DFT results

When Tm (P63/mmc) is measured, the volume is 30.10 Å³/atom (diffraction). revTPSS gives hcp Tm a volume of 29.1 Å³/atom. r2SCANh gives Heusler MnRu2Si (space group No. 225) a volume of 12.7 Å³/atom. In experiments on GeTe (Fm-3m), the volume is 26.81 Å³/atom (diffraction). vdW-DF-cx predicts that α-GeTe (space group No. 160) has a volume of 26.6 Å³/atom. As measured, YbS (Fm-3m) has a volume of 22.87 Å³/atom (diffraction). rVV10 predicts that NaCl-type YbS has a volume of 22.0 Å³/atom. HSE06+D3 predicts that Ru2TiGe (space group Fm-3m) has a volume of 13.1 Å³/atom. In experiments on PdS2 (Pbca), the volume is 18.99 Å³/atom (diffraction). revTPSS gives orthorhombic PdS2 (space group Pbca) a volume of 19.7 Å³/atom. In the lab, Na2In2SiS6 (Cc) shows a volume of 24.43 Å³/atom (293 K, diffraction). PBE0 gives Na2In2SiS6 (space group Cc) a volume of 25.5 Å³/atom. Experiment gives Cr2FeO4 (Fd-3m) a volume of 10.50 Å³/atom (diffraction). LAK predicts that chromite (Cr2FeO4) has a volume of 10.8 Å³/atom. Experiment gives Nb2Co4O9 (P-3c1) a volume of 10.96 Å³/atom (diffraction). B3LYP gives Nb2Co4O9 (space group No. 165) a volume of 11.2 Å³/atom. Experiment gives Cs5P5Se12 (P-4) a volume of 33.46 Å³/atom (292 K, diffraction). AM05 predicts that Cs5P5Se12 (space group No. 81) has a volume of 35.1 Å³/atom. Experiment gives RuP4 (P-1) a volume of 15.44 Å³/atom (diffraction). hybrid DFT (HSE06) predicts that triclinic RuP4 has a volume of 15.4 Å³/atom. Experiment gives Nb4Sr5O15 (P-3c1) a volume of 13.30 Å³/atom (293 K, diffraction). DFT (LDA) predicts that Nb4Sr5O15 (space group No. 165) has a volume of 12.7 Å³/atom. In the lab, Tl4Nb2S11 (P-1) shows a volume of 25.44 Å³/atom (diffraction). hybrid DFT (HSE06) predicts that Tl4Nb2S11 (space group P-1) has a volume of 28.1 Å³/atom. Experimentally, WNiBa2O6 (Fm-3m) has a volume of 13.12 Å³/atom (diffraction). HSEsol predicts that double perovskite WNiBa2O6 has a volume of 12.7 Å³/atom. DFT-PBEsol gives D023 Al3Hf (space group No. 139) a volume of 16.8 Å³/atom. Measurements on Pb7O7BBr3 (C2/c) find a volume of 21.17 Å³/atom (293 K, diffraction). hybrid DFT (HSE06) predicts that Pb7O7BBr3 (space group No. 15) has a volume of 22.4 Å³/atom.